When Ge3Si5 [Pm] is calculated with MACE-MPA-0 (machine-learned potential), the Voigt–Reuss–Hill shear modulus is 44.84 GPa and the Young's modulus E in the Hill approximation is 113.2 GPa.

We ran PBE+D3(BJ) on Ga2AlIn3P4As2 [#8] (remark: doubtful: it includes the strain energy of another functional's geometry) and found that its mixing energy relative to GaAl2P2As and GaIn2P2As in the Cm structure is 7.241 meV per atom.

When In3Ga9Te2SeS9 [#157] is calculated with HSEsol, the computed largest E_g near the Fermi energy is 1.624 eV and the computed energy gap between occupied and unoccupied states is 1.624 eV.

We ran GGA-PBEsol on a (100)-oriented Mn2Fe3 surface [#12] (slab thickness = 10.4 Å) (remark: doubtful) and found that its N(E) within ~0.2 eV of E_F is 1.604 states/eV per atom.

When a neutral Sb vacancy (next to 3 Al and 1 Ga) in GaAl2Sb3 [#156] (relative to the pure elements, supercell of 24 atoms) is calculated with GGA-PBE, the E_f is 3.09 eV.

When a 2D sheet of MoSeTe [#156] (1-layer-thick film) is calculated with rVV10 (remark: doubtful), the electron affinity is 4.29 eV.

When CsCrCl3 [#12] is calculated with GGA-PBE (remark: not the ground state), the largest single-site spin moment (m_max) is 3.782 μB. In the lab, CsCrCl3 (phase not stated) shows an ordered moment of 3.2 μB (for Cr, neutron diffraction).

We ran PBE+D3(BJ) on a sheet of Bi4SeTe5 [P2/m] (1 layer) and found that its electron affinity is 4.43 eV.

We ran PBE+D3 on the (10-10) surface of Zn2SSe [P63mc] (6.8 Å film) and found that its valence band maximum below the vacuum level is 5.71 eV.

We ran GGA-PBE on the (010) surface of LiAgTa2Te6 [C2/m] (3.7 Å film) and found that its electron affinity is 4.41 eV.

When a neutral P-on-Ga antisite in ordered In0.75Ga0.25P [#38] (periodic cell with 32 atoms) is calculated with HSE06@PBE, the computed largest E_g near the Fermi energy is 0.602 eV and the computed energy gap between occupied and unoccupied states is 0.602 eV. Measurements on In0.75Ga0.25P (P63mc) find a band gap of 1.6 eV (nanostructure, 10 K, photoluminescence assigned to band-to-band emission).

We ran GGA-PBE on a (11-20)-oriented ordered Ga0.5Al0.5N surface [#156] (slab thickness = 6.3 Å) and found that its electron affinity is 3.53 eV.

We ran LDA (VWN) on a 2D sheet of graphite (C) [#194] (5-layer stack) and found that its computed band-gap energy is 0.00 eV. Measurements on C (P63/mmc) find a band gap of 0.0 eV (film, 1 layer, electrical transport in field-effect transistors).

When a neutral Zr vacancy in ZrN [#194] (36-atom simulation cell, N-rich chemical potentials) is calculated with MACE-MPA-0 (machine-learned potential), the E_f is 0.36 eV.

We ran LDA on the (010) surface of NbMo5 [Cmmm] (6.7 Å film) and found that its N(E) within ~0.2 eV of E_F is 0.968 states/eV per atom.

When ordered AgBr0.5Cl0.5 [#123] is calculated with GFN1-xTB (tight binding), the mixing energy relative to AgCl and AgBr in the Fm-3m structure is -3.246 meV per atom.

We ran GGA-PBE on a (001)-oriented IrCoGeSi surface [#4] (slab thickness = 9.5 Å) and found that its computed band-gap energy is 0.00 eV.

When VO2 [Pnma] is calculated with GGA-PBEsol, the formation energy is -2.43 eV atom⁻¹. Experiment gives VO2 (P21/c) a formation enthalpy of -716.1 kJ/mol, or -2.474 eV/atom (298 K).

We ran LDA on Mo9B5P [#65] (pair in the close arrangement) and found that its N(E) within ~0.4 eV of E_F is 0.579 states/eV per atom.

We ran rev-vdW-DF2 on a neutral Al-on-As antisite in ordered Ga0.75Al0.25As [#23] (32-atom supercell at +0.5% equibiaxial strain parallel to (100), pure elements as reservoirs) (remark: doubtful: it includes the strain energy of another functional's geometry) and found that its E_f is 2.29 eV.

We ran GGA-PBEsol on ordered Mg0.5Zn0.5O [#123] and found that its cell volume per atom is 9.6 A^3/atom.

We ran GGA-PBEsol on BiBa3N [P63/mmc] and found that its formation energy is -0.89 eV atom⁻¹.

When the (100) surface of Sr2MgWO6 [I4/m] (8.2 Å film) is calculated with HSE06@PBE, the computed band-gap energy is 3.71 eV. Experimentally, bulk Sr2MgWO6 (I4/m) has an optical gap of 3.6 eV (onset of absorption, approximate).

When a (11-20)-oriented In3Ga2P4As surface [#160] (slab thickness = 4.1 Å) is calculated with LDA, the valence band maximum below the vacuum level is 5.50 eV.

We ran r2SCAN+rVV10 on a neutral W-on-Mo antisite (site 3 of 3) in WMo3SeTe7 [#156] (periodic cell with 36 atoms) and found that its average nearest-neighbor outward relaxation at the defect site is -0.004 Å and its maximum host-atom displacement is 0.010 Å.

When vanadium on the Fe site in a sheet of FeCoO4 (substitution level 1/6) is calculated with LDA, the length of lattice vector a is 2.764 Å, the unit-cell edge length b is 4.756 Å, the distance between the outermost atomic planes is 2.017 Å, the mean dopant–neighbour distance over the 6 closest atoms is 1.884 Å and the areal strain based on area per atom is 0.202 %.

When vanadium on the Ti site in ordered Zr0.2Ti0.8N [#87] (substitution level 1/16) is calculated with GGA-PBEsol, the substitution energy E_sub is 1.61 eV.

We ran GGA-PBE on neutral interstitial O in SrHfCu2Sb4 [#99] (periodic cell with 32 atoms) and found that its N(E) within ~0.4 eV of E_F is 0.354 states/eV per atom.

We ran CHGNet 0.3.0+D3(BJ) (machine-learned potential) on the (0001) surface of SnO2 [P3221] (10.6 Å film) and found that its surface energy is 1.02 J/m^2.

We ran PET-OMAD-S+D3(BJ) (machine-learned potential) on Ge4S7Se [P3m1] and found that its Voigt–Reuss–Hill shear modulus is 27.48 GPa, its Young's modulus E in the Hill approximation is 69.35 GPa, its elastic modulus C11 is 155.4 GPa, its elastic modulus C12 is 50.49 GPa, its elastic modulus C13 is 19.47 GPa and its elastic modulus C33 is 43.21 GPa.

When a 2D sheet of ordered Sb2Se1.5Te1.5 [#6] (1-layer-thick film) is calculated with r²SCAN (remark: doubtful: it includes the strain energy of another functional's geometry), the formation energy is -0.15 eV atom⁻¹.

We ran GGA-PBE on CdAlInTe4 [I-4] (remark: doubtful) and found that its ε_s is 12.1.